GGA-PBE predicts that Li4AuInSn2 (space group No. 166) has a density of 6.513 g/cm³, a mean distance to the nearest neighbour of 2.801 Å, a lattice constant a of 4.701 Å, a lattice constant c of 23.06 Å and a mean distance from the Au site to its 8 nearest neighbours of 2.834 Å.

GGA-PBEsol gives BaSrNiAsO6 (space group F-43m) (+3% uniaxial strain along [001]) a density of 6.436 g/cm³, a mean distance to the nearest neighbour of 2.064 Å, a shortest distance from Ni to its first shell of neighbours of 1.947 Å, a longest distance from Ni to its first shell of neighbours of 2.077 Å and a mean transverse strain of -0.814 %.

rev-vdW-DF2 predicts that ZrPdSe4 (space group No. 10) has a density of 6.291 g/cm³, a mean distance to the nearest neighbour of 2.599 Å, a lattice constant a of 5.883 Å, a lattice constant b of 3.771 Å, a lattice constant c of 6.114 Å and a β of the conventional cell of 92.24 °.

GGA-PBE predicts that B1 YN has a density of 5.824 g/cm³, a mean distance to the nearest neighbour of 2.448 Å, a lattice constant a of 4.896 Å and a mean distance from the Y site to its 6 nearest neighbours of 2.448 Å. As measured, it has a density of 5.9 g/cm³ (cubic, theoretical (fully dense) density) and a = 4.894 Å (diffraction).

rev-vdW-DF2 gives TaGe (space group No. 166) a density of 10.80 g/cm³, a mean distance to the nearest neighbour of 2.708 Å, a lattice constant a of 2.853 Å, a lattice constant c of 33.18 Å and a mean distance from the Ta site to its first shell of neighbours of 2.708 Å.

r²SCAN predicts that antifluorite K2ReBr6 (ε_biax = +2.4% in the (001) plane) (remark: not the ground state) has a density of 4.237 g/cm³, a mean distance to the nearest neighbour of 2.782 Å, a shortest distance from Br to its first shell of neighbours of 2.514 Å, a longest distance from Br to its first shell of neighbours of 2.527 Å and a strain normal to the (001) plane of -2.613 %. As measured, unstrained K2ReBr6 (J1_1 type, Fm-3m) has a density of 4.4 g/cm³ (X-ray density).

r²SCAN gives Al (space group Im-3m) a density of 2.781 g/cm³, a mean distance to the nearest neighbour of 2.756 Å, a lattice constant a of 3.182 Å and a shortest distance from Al to another atom of 2.756 Å. In experiments on Al (phase not stated), the density is 2.7 g/cm³ (4.2 K, 99.7% purity).

GGA-PBE predicts that Cs2Ge2Br3I3 (space group Pmmm) has a density of 4.321 g/cm³, a mean distance to the nearest neighbour of 3.111 Å, a lattice constant a of 5.614 Å, a lattice constant b of 5.869 Å, a lattice constant c of 12.03 Å and a mean distance from the Ge site to its 6 nearest neighbours of 2.916 Å.

GGA-PBEsol gives CoSbS2Te2 (space group No. 187) a density of 6.521 g/cm³, a mean distance to the nearest neighbour of 2.681 Å, a lattice constant a of 3.400 Å, a lattice constant c of 12.72 Å and a mean distance from the Co site to its 6 nearest neighbours of 2.274 Å.

GGA-PBEsol gives Cu2SnGeO6 (space group R3) a density of 6.675 g/cm³, a mean distance to the nearest neighbour of 1.954 Å, a lattice constant a of 5.113 Å, a lattice constant c of 13.66 Å and a mean distance from the Cu site to its 3 nearest neighbours of 2.018 Å.

PBE+D3(BJ) predicts that NbO2 (space group No. 166) has a density of 5.882 g/cm³, a mean distance to the nearest neighbour of 2.071 Å, a lattice constant a of 3.110 Å, a lattice constant c of 12.63 Å and a mean distance from the O site to its 3 nearest neighbours of 2.071 Å. Experiment gives NbO2 (tetragonal, I41/a) a density of 5.9 g/cm³ (theoretical density).

r²SCAN predicts that In6BP5As2 (space group I4mm) has a density of 5.697 g/cm³, a mean distance to the nearest neighbour of 2.486 Å, a lattice constant a of 3.831 Å, a lattice constant c of 39.89 Å and a mean distance from the B site to its 6 nearest neighbours of 2.442 Å.

GGA-PBE gives VO2 (space group No. 141) a density of 4.163 g/cm³, a mean distance to the nearest neighbour of 1.925 Å, a lattice constant a of 3.769 Å, a lattice constant c of 9.315 Å and a mean distance from the V site to its 6 nearest neighbours of 1.929 Å. Experiment gives VO2 (P21/c) a density of 4.65 g/cm³ (specific gravity).

GGA-PBE gives K2WCl6 (space group No. 225) a density of 3.163 g/cm³, a mean distance to the nearest neighbour of 2.638 Å, a lattice constant a of 9.990 Å and a mean distance from the K site to its 12 nearest neighbours of 3.534 Å. As measured, K2WCl6 (Fm-3m) has a = 9.88 Å (K2PtCl6 type).

r²SCAN predicts that In2Ga2P2SbAs (space group P1) has a density of 5.084 g/cm³, a mean distance to the nearest neighbour of 2.465 Å, a lattice constant a of 7.996 Å, a lattice constant b of 7.999 Å and a lattice constant c of 8.330 Å.

GGA-PBEsol gives open-framework Si (Si24) a density of 2.160 g/cm³, a mean distance to the nearest neighbour of 2.340 Å, a lattice constant a of 3.827 Å, a lattice constant b of 10.70 Å, a lattice constant c of 12.66 Å and a shortest distance from Si to another atom of 2.336 Å. In the lab, Si (Cmcm) shows a density of 2.163 g/cm³ (Si24) and a = 3.815, b = 10.684, c = 12.628 Å (single crystal, 100 K, single-crystal X-ray diffraction, on the paper's own axes).

LDA gives SnClF (space group P63/mmc) a density of 3.223 g/cm³, a mean distance to the nearest neighbour of 2.401 Å, a lattice constant a of 4.832 Å, a lattice constant c of 8.824 Å and a mean distance from the Sn site to its 2 nearest neighbours of 2.206 Å.

GGA-PBEsol predicts that BaSrZr2O6 (space group No. 38) has a density of 5.819 g/cm³, a mean distance to the nearest neighbour of 2.201 Å, a lattice constant a of 8.303 Å, a lattice constant b of 5.873 Å, a lattice constant c of 5.893 Å and a mean distance from the Zr site to its 6 nearest neighbours of 2.080 Å.

PBE+D3(BJ) gives AlB3As4 (space group No. 44) a density of 3.858 g/cm³, a mean distance to the nearest neighbour of 2.011 Å, a lattice constant a of 3.514 Å, a lattice constant b of 14.02 Å, a lattice constant c of 6.274 Å and a mean distance from the As site to its first shell of neighbours of 2.014 Å.

GGA-PBE gives ScGaZnO4 (space group R3m) a density of 4.971 g/cm³, a mean distance to the nearest neighbour of 1.987 Å, a lattice constant a of 3.307 Å, a lattice constant c of 25.83 Å and a mean distance from the Sc site to its 6 nearest neighbours of 2.157 Å.

GGA-PBE gives LiHgC12 (space group No. 191) a density of 3.008 g/cm³, a mean distance to the nearest neighbour of 1.705 Å and a lattice constant a of 4.297 Å.

GGA-PBE predicts that Ba2FeNbO6 (space group P4/mmm) (spins alternating (100) planes) has a density of 6.313 g/cm³ and a mean distance to the nearest neighbour of 2.157 Å.

GGA-PBEsol predicts that CoFe (space group No. 65) has a density of 8.710 g/cm³, a mean distance to the nearest neighbour of 2.413 Å, a lattice constant a of 2.782 Å, a lattice constant b of 3.989 Å, a lattice constant c of 3.944 Å and a shortest distance from Co to another atom of 2.413 Å. As measured, CoFe (wairauite, Pm-3m) has a density of 8.2 g/cm³.

GGA-PBEsol predicts that Co2PtPd (space group No. 47) has a density of 13.52 g/cm³, a mean distance to the nearest neighbour of 2.622 Å, a lattice constant a of 2.644 Å, a lattice constant b of 3.681 Å, a lattice constant c of 5.291 Å and a mean distance from the Co site to its 12 nearest neighbours of 2.631 Å.